DFT results

Q: What does DFT-r2SCAN give for tetragonal Al2 Nb1 Rh1 Ru2 (P4mm)?
A: The unit-cell parameter a is 3.062 angstrom, the c-axis length is 9.092 angstrom, the mass density is 8.805 g/cm^3 and the average nearest-neighbor distance is 2.607 angstrom.

Q: What does DFT-r2SCAN give for L12 ZrAl3 (pressurized to 12 GPa)?
A: The unit-cell parameter a is 3.964 angstrom, the mass density is 4.590 g/cm^3, the average nearest-neighbor distance is 2.803 angstrom, the shortest bond length from Zr to its first coordination sphere is 2.803 angstrom, the longest Zr–neighbour distance in the first coordination sphere is 2.803 angstrom and the dilatation ΔV/V is -8.639 %.
As measured, ZrAl3 (L12 (Cu3Au type), Pm-3m) at ambient pressure has a = 4.05 Å (metastable phase). As measured, ZrAl3 (I4/mmm) at ambient pressure has a density of 4.098 g/cm³ (X-ray density).

Q: What does DFT-r2SCAN give for tetragonal Ag1 Pd1 Y2 (P4/mmm) (-1% isotropic strain within the (110) plane)?
A: The unit-cell parameter a is 3.547 angstrom, the c-axis length is 7.119 angstrom, the mass density is 7.269 g/cm^3, the average nearest-neighbor distance is 3.030 angstrom, the shortest bond length from Ag to its first coordination sphere is 3.108 angstrom and the longest Ag–neighbour distance in the first coordination sphere is 3.560 angstrom.

Task: estimate the DFT-r2SCAN result for monoclinic In1 K1 S1 (P2_1/m) (+3% isotropic strain within the (001) plane).
Answer: unit-cell parameter a 6.299 angstrom, lattice constant b 4.558 angstrom, c-axis length 7.321 angstrom, mass density 3.243 g/cm^3, average nearest-neighbor distance 2.832 angstrom and shortest bond length from In to its first coordination sphere 2.633 angstrom

Q: What does DFT-PBEsol give for InSn (P4/mmm) (at 2 GPa)?
A: The unit-cell parameter a is 3.147 angstrom, the c-axis length is 5.082 angstrom, the mass density is 7.702 g/cm^3, the average nearest-neighbor distance is 3.147 angstrom, the shortest bond length from Sn to its first coordination sphere is 3.147 angstrom and the longest Sn–neighbour distance in the first coordination sphere is 3.378 angstrom.

Q: What does DFT-PBEsol give for YAl2 (P6/mmm)?
A: The unit-cell parameter a is 4.518 angstrom, the c-axis length is 3.477 angstrom, the mass density is 3.860 g/cm^3 and the average nearest-neighbor distance is 2.784 angstrom.
As measured, YAl2 (Fd-3m) has a density of 3.933 g/cm³ (X-ray density).

Task: estimate the DFT-PBEsol result for monoclinic Ga1 La1 Se2 (P2_1) (pressurized to 2 GPa).
Answer: unit-cell parameter a 4.013 angstrom, lattice constant b 6.767 angstrom, c-axis length 7.131 angstrom, mass density 6.551 g/cm^3, average nearest-neighbor distance 2.697 angstrom and shortest bond length from Ga to its first coordination sphere 2.488 angstrom

Q: What does DFT-r2SCAN give for CdHg3ZnTe5 (Imm2) (at 2 GPa)?
A: The unit-cell parameter a is 4.514 angstrom, the lattice constant b is 4.515 angstrom, the c-axis length is 31.94 angstrom, the mass density is 7.232 g/cm^3, the average nearest-neighbor distance is 2.749 angstrom and the avg. NN distance at the Te site (4 neighbors) is 2.766 angstrom.

Q: What does DFT-r2SCAN give for TiMoCN (P-3m1)?
A: The unit-cell parameter a is 2.916 angstrom, the c-axis length is 11.02 angstrom, the mass density is 6.951 g/cm^3 and the average nearest-neighbor distance is 2.163 angstrom.

Task: estimate the r2SCAN+D3(BJ) result for monoclinic Ge1 O8 Se2 (C2/m) (remark: doubtful).
Answer: unit-cell parameter a 9.346 angstrom and lattice constant b 7.076 angstrom

Task: estimate the DFT-HSE06 result for cubic Ba1 Si2 (P4_332) (+2% isotropic strain within the (111) plane).
Answer: unit-cell parameter a 6.790 angstrom, mass density 4.108 g/cm^3, average nearest-neighbor distance 2.769 angstrom, shortest bond length from Si to its first coordination sphere 2.449 angstrom, longest Si–neighbour distance in the first coordination sphere 2.489 angstrom and εzz (z normal to the (111) plane) -0.757 %
Measurements on unstrained Ba1 Si2 (SrSi2 type, P4332) find a = 6.715 Å. Measurements on unstrained Ba1 Si2 (orthorhombic Ba1 Si2 type, Pnma) find a density of 3.54 g/cm³.

Q: What does DFT-r2SCAN give for monoclinic ordered Cd0.5Hg0.5S (C2) (+2.4% isotropic strain within the (010) plane)?
A: The unit-cell parameter a is 20.81 angstrom, the lattice constant b is 4.006 angstrom, the c-axis length is 7.209 angstrom, the mass density is 6.664 g/cm^3, the average nearest-neighbor distance is 2.442 angstrom and the longest S–neighbour distance in the first coordination sphere is 2.824 angstrom.

Q: What does r2SCAN+D3(BJ) give for tetragonal Bi2 Cu2 O2 S1 Se1 (P4mm)?
A: The unit-cell parameter a is 3.872 angstrom, the c-axis length is 8.738 angstrom, the mass density is 8.720 g/cm^3, the average nearest-neighbor distance is 2.348 angstrom, the shortest bond length from S to its first coordination sphere is 2.345 angstrom and the longest S–neighbour distance in the first coordination sphere is 2.345 angstrom.

Q: What does DFT-r2SCAN give for Ti2NbCN2 (Imm2)?
A: The unit-cell parameter a is 3.060 angstrom, the lattice constant b is 4.310 angstrom, the c-axis length is 9.224 angstrom, the mass density is 6.243 g/cm^3 and the average nearest-neighbor distance is 2.123 angstrom.

Q: What does DFT-r2SCAN give for Ag2PbO2 (C2/c) (-2.4% biaxial strain in the (010) plane)?
A: The unit-cell parameter a is 8.460 angstrom, the lattice constant b is 9.231 angstrom, the c-axis length is 5.939 angstrom, the mass density is 8.660 g/cm^3, the average nearest-neighbor distance is 2.109 angstrom and the shortest bond length from Ag to its first coordination sphere is 2.074 angstrom.
As measured, Ag2PbO2 (C2/c) has b = 8.704 Å (crystal structure refinement, on the paper's own axes).

Task: estimate the DFT-r2SCAN result for monoclinic Cl1 H1 K2 O1 (P2_1/m) (uniaxial strain ε = +1% along [001]).
Answer: unit-cell parameter a 6.395 angstrom, lattice constant b 4.188 angstrom, c-axis length 8.244 angstrom, mass density 2.062 g/cm^3, average nearest-neighbor distance 2.024 angstrom and shortest bond length from Cl to its first coordination sphere 2.908 angstrom